Relaxed structures from a DFT study of Se on O's site in LiTaO3 (R3c)

They can include metastable forms and reference structures, such as a clean host or a free molecule. Learned potentials proposed many of the starting structures, and made any amorphous part.

A periodic cell (Li16O47SeTa16), relaxed in HSE06 with forces of up to 0.22 eV/Å left:
80
Lattice="5.1374 -8.8982 0 -5.1374 -8.8982 0 -5.1374 -2.9661 -9.201" pbc="T T T"
Li -2.584 -16.309 -9.158
Li -5.126 -11.869 -9.195
Li -2.545 -7.44 -9.127
Ta -5.138 -14.832 -8.484
Ta -7.689 -10.388 -8.494
Ta -2.529 -10.415 -8.463
Ta -5.14 -6.031 -8.519
O -1.507 -11.806 -7.673
O -1.944 -8.804 -7.59
O -4.384 -4.477 -7.629
O -4.157 -19.573 -7.545
O -4.121 -16.161 -7.53
O -6.754 -15.058 -7.507
O -1.626 -15.06 -7.524
O -4.499 -13.313 -7.529
O -6.668 -11.708 -7.54
O -4.156 -10.611 -7.483
O -7.07 -8.873 -7.493
O -4.125 -7.25 -7.516
Li -5.06 -17.857 -7.065
Li -7.607 -13.408 -6.887
Li -2.575 -13.369 -6.901
Li -5.096 -8.896 -6.846
Ta 0.113 -12.124 -6.299
Ta -2.597 -16.327 -6.177
Ta -5.158 -11.876 -6.204
Ta -2.51 -7.43 -6.134
O -0.973 -13.306 -5.274
Se -1.093 -10.304 -5.312
O -3.579 -17.604 -5.175
O -3.205 -14.803 -5.214
O -6.165 -13.175 -5.23
O -3.545 -12.187 -5.229
O -5.715 -10.349 -5.194
O -3.636 -8.651 -5.208
O -6.093 -7.623 -5.196
O -3.206 -5.868 -5.241
O -3.482 -3.189 -5.235
O -0.942 -7.462 -5.094
Li -5.107 -14.744 -4.565
Li 2.529 -10.397 -4.578
Li -5.105 -5.969 -4.568
Li -3.173 -10.501 -4.491
Ta -2.552 -13.367 -3.887
Ta -5.186 -8.829 -3.865
Ta -2.551 -4.469 -3.871
Ta 0.048 -8.786 -3.745
O -1.648 -17.98 -2.892
O -1.548 -14.657 -2.907
O -4.188 -13.534 -2.91
O 0.936 -13.545 -2.922
O -1.973 -11.83 -2.91
O -4.126 -10.15 -2.912
O 1.021 -10.166 -2.886
O -4.488 -7.338 -2.915
O 0.75 -7.245 -2.892
O -1.551 -5.742 -2.892
O -1.95 -2.903 -2.939
O -1.533 -9.008 -2.727
Li -5.128 -11.824 -2.292
Li 0.002 -11.828 -2.35
Li -2.562 -7.392 -2.243
Li 2.618 -7.384 -2.194
Ta 0.012 -14.807 -1.578
Ta -2.559 -10.383 -1.575
Ta 2.585 -10.389 -1.559
Ta 0.047 -5.921 -1.561
O -0.993 -16.121 -0.631
O -0.619 -13.296 -0.617
O -3.571 -11.711 -0.646
O 1.577 -11.691 -0.608
O -0.931 -10.618 -0.598
O -3.193 -8.855 -0.615
O 1.939 -8.838 -0.629
O -0.972 -7.222 -0.606
O -3.49 -6.142 -0.602
O 1.647 -6.144 -0.588
O -0.658 -4.392 -0.637
O -0.913 -1.713 -0.643
Li -5.137 -8.906 -0.037

A periodic cell (Li16O47SeTa16, charge +4), relaxed in DD-RSH-CAM with forces of up to 0.13 eV/Å left:
80
Lattice="5.1374 -8.8982 0 -5.1374 -8.8982 0 -5.1374 -2.9661 -9.201" pbc="T T T"
Li -7.66 -16.371 -9.194
Li -5.093 -11.884 -9.111
Ta -7.555 -10.364 -8.551
Ta -5.11 -6.038 -8.56
Ta -5.151 -14.747 -8.472
Ta -2.601 -10.417 -8.451
Li -5.31 -17.442 -8.327
O -4.047 -16.051 -7.565
O -4.514 -13.272 -7.483
O -6.669 -11.689 -7.5
O -4.193 -10.626 -7.451
O -7.121 -8.858 -7.477
O -2.034 -8.823 -7.542
O -4.378 -4.527 -7.486
O -6.693 -15.105 -7.413
O -1.579 -14.948 -7.417
O -1.474 -11.603 -7.358
O -4.155 -7.236 -7.443
O -4.057 -19.619 -7.281
Li -7.544 -13.421 -6.864
Li -2.654 -13.228 -6.848
Li -5.145 -8.94 -6.827
Ta -2.489 -16.161 -6.292
Ta 0.071 -12.257 -6.261
Se 0.194 -9.514 -6.312
Ta -5.174 -11.856 -6.157
Ta -2.614 -7.467 -6.157
O -3.674 -17.774 -5.269
O -3.239 -14.845 -5.151
O -1.034 -13.252 -5.154
O -6.185 -13.167 -5.194
O -3.538 -12.139 -5.17
O -5.773 -10.355 -5.156
O -3.616 -8.738 -5.174
O -6.14 -7.67 -5.179
O -3.146 -5.937 -5.157
O -0.94 -7.846 -5.115
O -3.591 -3.238 -5.099
Li -5.18 -14.827 -4.85
Li -5.118 -6.029 -4.547
Li -2.575 -1.597 -4.505
Li -2.897 -10.441 -4.41
Ta -5.212 -8.906 -3.868
Ta -2.612 -13.347 -3.842
Ta -2.547 -4.489 -3.842
Ta -0.003 -8.759 -3.592
O -1.658 -18.024 -2.861
O 0.956 -13.598 -2.854
O -1.987 -11.792 -2.93
O -4.14 -10.167 -2.867
O 0.973 -10.194 -2.9
O -4.552 -7.374 -2.899
O -1.543 -5.783 -2.856
O -1.959 -2.931 -2.886
O -1.604 -14.641 -2.848
O -4.223 -13.53 -2.818
O -1.637 -9.109 -2.812
O 0.729 -7.336 -2.772
Li -5.163 -11.797 -2.451
Li -2.631 -7.412 -2.351
Li 0.002 -11.871 -2.282
Li 2.634 -7.422 -2.166
Ta -0.025 -14.831 -1.662
Ta 0.028 -5.846 -1.55
Ta -2.609 -10.393 -1.524
Ta 2.586 -10.414 -1.545
O -3.584 -11.746 -0.582
O 1.53 -11.659 -0.616
O -0.973 -10.604 -0.573
O 1.991 -8.867 -0.554
O -0.994 -7.243 -0.594
O -0.929 -1.723 -0.561
O -1.015 -16.069 -0.526
O -0.592 -13.334 -0.544
O -3.212 -8.881 -0.543
O -3.624 -6.212 -0.469
O 1.582 -6.16 -0.531
O -0.724 -4.436 -0.514
Li -5.162 -8.862 -0.29
Li 2.399 -13.366 -0.075

A periodic cell (Li16O47SeTa16, charge +3, net moment 1 μB), relaxed in DD-RSH-CAM with forces of up to 0.21 eV/Å left:
80
Lattice="5.1374 -8.8982 0 -5.1374 -8.8982 0 -5.1374 -2.9661 -9.201" pbc="T T T"
Li -2.634 -16.306 -9.174
Li -5.231 -11.934 -9.196
Ta -2.659 -10.522 -8.632
Ta -5.131 -14.829 -8.509
Ta -7.669 -10.362 -8.518
Ta -5.139 -6.043 -8.54
O -4.055 -16.101 -7.572
O -1.517 -11.769 -7.59
O -4.323 -4.527 -7.573
O -4.161 -19.567 -7.524
O -6.74 -15.193 -7.5
O -1.563 -15.056 -7.474
O -4.573 -13.311 -7.534
O -6.68 -11.687 -7.55
O -4.148 -10.619 -7.471
O -7.089 -8.873 -7.482
O -4.055 -7.274 -7.548
Li -4.866 -17.769 -7.141
O -1.715 -9.161 -7.123
Li -7.491 -13.427 -7.001
Li -2.613 -13.367 -6.876
Li -5.097 -8.915 -6.847
Ta 0.235 -12.134 -6.382
Ta -2.574 -16.302 -6.194
Ta -5.199 -11.859 -6.201
Ta -2.619 -7.324 -6.092
Se -1.498 -10.265 -5.757
O -3.69 -17.593 -5.266
O -6.226 -13.175 -5.258
O -3.167 -14.786 -5.213
O -0.972 -13.067 -5.239
O -3.616 -12.218 -5.209
O -5.715 -10.341 -5.183
O -3.67 -8.618 -5.193
O -6.133 -7.625 -5.164
O -3.246 -5.841 -5.181
O -3.501 -3.143 -5.17
O -1.003 -7.583 -5.074
Li -5.129 -14.715 -4.677
Li -2.626 -19.231 -4.649
Li -0.043 -14.799 -4.502
Li -3.291 -10.591 -4.379
Ta -2.563 -13.345 -3.897
Ta -5.209 -8.815 -3.852
Ta 0.071 -8.719 -3.769
Ta -2.545 -4.443 -3.845
O -2.011 -11.744 -3.009
O 1.006 -10.177 -2.976
O -1.676 -17.979 -2.871
O -1.51 -14.602 -2.937
O -4.154 -13.577 -2.86
O 0.974 -13.551 -2.88
O -4.179 -10.121 -2.871
O -1.544 -9.088 -2.856
O -4.535 -7.335 -2.882
O -1.51 -5.723 -2.896
O -1.905 -2.909 -2.902
O 0.757 -7.319 -2.82
Li -0.023 -11.824 -2.357
Li -2.449 -16.242 -2.349
Li -5.073 -11.82 -2.305
Li -2.574 -7.418 -2.311
Ta 0.011 -14.791 -1.566
Ta 2.593 -10.454 -1.629
Ta -2.573 -10.353 -1.601
Ta 0.021 -5.897 -1.559
O -3.616 -11.674 -0.674
O -1.056 -16.09 -0.615
O -0.647 -13.301 -0.609
O 1.531 -11.671 -0.648
O -0.984 -10.643 -0.597
O 1.889 -8.888 -0.598
O -3.166 -8.822 -0.647
O -0.979 -7.212 -0.612
O -3.523 -6.14 -0.569
O -0.658 -4.412 -0.595
O -0.973 -1.717 -0.583
O 1.642 -6.113 -0.502
Li -5.124 -8.864 -0.211
Li -2.563 -13.228 -0.086

A periodic cell (Li16O47SeTa16, charge +2), relaxed in DD-RSH-CAM with forces of up to 0.15 eV/Å left:
80
Lattice="5.1374 -8.8982 0 -5.1374 -8.8982 0 -5.1374 -2.9661 -9.201" pbc="T T T"
Li -2.61 -16.304 -9.185
Ta -2.578 -10.587 -8.566
Ta -5.129 -14.832 -8.509
Ta -7.688 -10.367 -8.503
Ta -5.125 -6.053 -8.541
O -1.483 -11.869 -7.734
O -4.052 -16.103 -7.577
O -6.67 -11.686 -7.556
O -4.043 -7.279 -7.556
O -4.338 -4.517 -7.614
O -4.162 -19.571 -7.523
O -6.744 -15.201 -7.517
O -1.563 -15.064 -7.495
O -4.566 -13.318 -7.532
O -4.122 -10.639 -7.461
O -7.09 -8.876 -7.48
Li -4.851 -17.784 -7.091
Li -7.529 -13.416 -6.984
O -1.668 -9.206 -7.03
Li -2.599 -13.38 -6.896
Li -5.076 -8.918 -6.868
Ta 0.157 -12.151 -6.379
Ta -2.571 -16.296 -6.187
Ta -5.193 -11.858 -6.202
Ta -2.586 -7.337 -6.081
Se -1.312 -10.216 -5.554
O -3.669 -17.562 -5.259
O -6.235 -13.166 -5.264
O -0.988 -13.159 -5.26
O -3.17 -14.778 -5.216
O -3.618 -12.218 -5.204
O -5.72 -10.335 -5.195
O -3.665 -8.621 -5.194
O -6.118 -7.617 -5.171
O -3.254 -5.847 -5.195
O -3.547 -3.167 -5.196
O -0.993 -7.456 -5.048
Li 2.47 -10.35 -4.658
Li -5.123 -14.694 -4.619
Li -0.039 -14.809 -4.511
Li -3.255 -10.572 -4.425
Ta -2.568 -13.344 -3.889
Ta -5.203 -8.816 -3.859
Ta -2.552 -4.452 -3.853
Ta 0.033 -8.712 -3.778
O -1.98 -11.738 -3.018
O 0.989 -10.155 -2.987
O -1.669 -17.973 -2.877
O -1.523 -14.607 -2.924
O -4.153 -13.556 -2.861
O 0.956 -13.553 -2.89
O -4.16 -10.125 -2.895
O -4.533 -7.336 -2.886
O -1.521 -5.691 -2.882
O -1.942 -2.891 -2.943
O -1.539 -9.027 -2.78
O 0.754 -7.274 -2.845
Li -0.013 -11.819 -2.353
Li -2.476 -16.247 -2.301
Li -5.1 -11.822 -2.3
Li -2.564 -7.379 -2.271
Ta 0.011 -14.79 -1.571
Ta 2.586 -10.437 -1.637
Ta -2.572 -10.346 -1.598
Ta 0.068 -5.926 -1.531
O -3.6 -11.681 -0.683
O 1.524 -11.669 -0.661
O -1.045 -16.077 -0.605
O -0.643 -13.299 -0.614
O -0.981 -10.64 -0.595
O 1.898 -8.879 -0.621
O -3.184 -8.834 -0.63
O -0.983 -7.208 -0.605
O -3.514 -6.144 -0.582
O -0.64 -4.415 -0.604
O -0.967 -1.756 -0.642
O 1.654 -6.131 -0.49
Li -5.152 -8.902 -0.15
Li -2.565 -13.245 -0.069
Li -0.074 -8.944 -0.002

A periodic cell (Li16O47SeTa16, charge +1, net moment 1 μB), relaxed in DD-RSH-CAM with forces of up to 0.21 eV/Å left:
80
Lattice="5.1374 -8.8982 0 -5.1374 -8.8982 0 -5.1374 -2.9661 -9.201" pbc="T T T"
Li -7.685 -16.29 -9.16
Li -2.612 -16.31 -9.179
Ta -5.141 -14.826 -8.502
Ta -7.705 -10.384 -8.49
Ta -2.53 -10.432 -8.459
Ta -5.142 -6.048 -8.543
O -1.48 -11.798 -7.666
O -4.35 -4.509 -7.633
O -4.176 -19.556 -7.502
O -4.091 -16.125 -7.544
O -6.743 -15.112 -7.51
O -1.589 -15.07 -7.507
O -4.533 -13.314 -7.536
O -6.684 -11.695 -7.533
O -4.143 -10.643 -7.476
O -7.096 -8.88 -7.481
O -4.088 -7.255 -7.549
O -1.885 -8.921 -7.441
Li -5.031 -17.79 -7.114
Li -7.563 -13.441 -6.906
Li -2.59 -13.361 -6.898
Li -5.094 -8.914 -6.859
Ta 0.152 -12.17 -6.367
Ta -2.597 -16.321 -6.183
Ta -5.182 -11.886 -6.216
Ta -2.547 -7.414 -6.137
O -0.969 -13.237 -5.276
O -3.628 -17.585 -5.2
O -3.18 -14.8 -5.207
O -6.193 -13.177 -5.243
O -3.579 -12.223 -5.23
O -5.676 -10.357 -5.188
Se -1.179 -10.376 -5.226
O -3.661 -8.637 -5.219
O -6.112 -7.635 -5.188
O -3.194 -5.875 -5.225
O -3.512 -3.203 -5.222
O -0.959 -7.546 -5.096
Li -5.13 -14.74 -4.607
Li -3.346 -10.506 -4.579
Li 2.504 -10.392 -4.592
Li -5.123 -5.943 -4.552
Ta -2.572 -13.362 -3.882
Ta -5.204 -8.81 -3.862
Ta -2.547 -4.463 -3.858
Ta 0.07 -8.725 -3.72
O -1.95 -11.793 -2.962
O -1.648 -17.992 -2.888
O -1.534 -14.627 -2.913
O 0.954 -13.566 -2.905
O -4.165 -13.535 -2.879
O 1.014 -10.152 -2.914
O -4.114 -10.122 -2.925
O -4.512 -7.335 -2.907
O 0.772 -7.233 -2.85
O -1.522 -5.725 -2.895
O -1.965 -2.901 -2.939
O -1.504 -8.992 -2.71
Li -5.124 -11.807 -2.314
Li 0.012 -11.835 -2.329
Li -2.563 -7.378 -2.261
Li -2.487 -16.274 -2.191
Ta 0.005 -14.803 -1.577
Ta -2.567 -10.365 -1.593
Ta 2.575 -10.388 -1.568
Ta 0.051 -5.921 -1.535
O -3.585 -11.689 -0.676
O -1.021 -16.106 -0.638
O -0.619 -13.303 -0.608
O 1.552 -11.679 -0.626
O -0.956 -10.636 -0.599
O -3.187 -8.852 -0.609
O 1.952 -8.848 -0.621
O -0.985 -7.195 -0.586
O -3.514 -6.159 -0.585
O -0.656 -4.395 -0.627
O -0.936 -1.73 -0.636
O 1.638 -6.135 -0.534
Li -5.163 -8.902 -0.125
Li 0.002 -8.912 -0.013

A periodic cell (Li16O47SeTa16), relaxed in DD-RSH-CAM with forces of up to 0.19 eV/Å left:
80
Lattice="5.1374 -8.8982 0 -5.1374 -8.8982 0 -5.1374 -2.9661 -9.201" pbc="T T T"
Li -2.587 -16.312 -9.166
Li -2.542 -7.444 -9.129
Ta -5.137 -14.833 -8.486
Ta -7.69 -10.389 -8.493
Ta -2.53 -10.416 -8.466
Ta -5.14 -6.035 -8.519
O -1.502 -11.791 -7.673
O -1.963 -8.803 -7.591
O -4.403 -4.48 -7.627
O -4.148 -19.587 -7.546
O -4.114 -16.145 -7.526
O -6.744 -15.07 -7.503
O -1.616 -15.074 -7.523
O -4.514 -13.315 -7.525
O -6.659 -11.693 -7.535
O -4.144 -10.629 -7.48
O -7.093 -8.876 -7.489
O -4.119 -7.235 -7.516
Li -5.056 -17.86 -7.085
Li -7.603 -13.417 -6.898
Li -2.576 -13.37 -6.91
Li -5.093 -8.896 -6.853
Ta 0.116 -12.137 -6.304
Ta -2.597 -16.326 -6.174
Ta -5.158 -11.879 -6.205
Ta -2.508 -7.425 -6.131
O -0.977 -13.295 -5.271
Se -1.083 -10.3 -5.314
O -3.584 -17.584 -5.167
O -3.189 -14.801 -5.212
O -6.172 -13.161 -5.227
O -3.554 -12.197 -5.221
O -5.691 -10.35 -5.195
O -3.643 -8.635 -5.209
O -6.101 -7.639 -5.193
O -3.193 -5.868 -5.239
O -3.493 -3.206 -5.233
O -0.954 -7.461 -5.083
Li -5.106 -14.743 -4.577
Li 2.522 -10.397 -4.584
Li -5.108 -5.969 -4.58
Li -3.184 -10.504 -4.513
Ta -2.556 -13.366 -3.882
Ta -5.186 -8.83 -3.868
Ta -2.552 -4.471 -3.869
Ta 0.051 -8.778 -3.73
O -1.632 -17.997 -2.888
O -1.541 -14.64 -2.902
O 0.946 -13.562 -2.917
O -4.179 -13.546 -2.908
O -1.982 -11.835 -2.902
O -4.107 -10.138 -2.922
O 1.026 -10.149 -2.881
O -4.507 -7.339 -2.915
O 0.737 -7.24 -2.88
O -1.545 -5.725 -2.889
O -1.974 -2.903 -2.939
O -1.523 -9.011 -2.712
Li 0.004 -11.829 -2.357
Li -5.128 -11.822 -2.302
Li -2.562 -7.393 -2.248
Li 2.621 -7.385 -2.203
Ta 0.013 -14.808 -1.579
Ta -2.56 -10.384 -1.573
Ta 2.585 -10.388 -1.558
Ta 0.046 -5.923 -1.559
O -1.002 -16.107 -0.632
O -0.598 -13.3 -0.61
O -3.578 -11.693 -0.644
O 1.571 -11.674 -0.602
O -0.942 -10.633 -0.593
O -3.179 -8.858 -0.611
O 1.955 -8.837 -0.63
O -0.978 -7.205 -0.602
O -3.5 -6.159 -0.601
O 1.636 -6.154 -0.584
O -0.639 -4.391 -0.633
O -0.924 -1.725 -0.643
Li -5.14 -8.908 -0.045
Li 0.012 -8.905 -0.004
